LiInSn (F-43m): calculated and measured properties

### Volume
| source | value | notes |
|---|---|---|
| a learned potential, on a structure that the potential relaxed and DFT didn't, by a learned potential, on a structure that it relaxed and DFT didn't | 24.43 Å³/atom | calculated |
| lab | 24.80 Å³/atom | diffraction |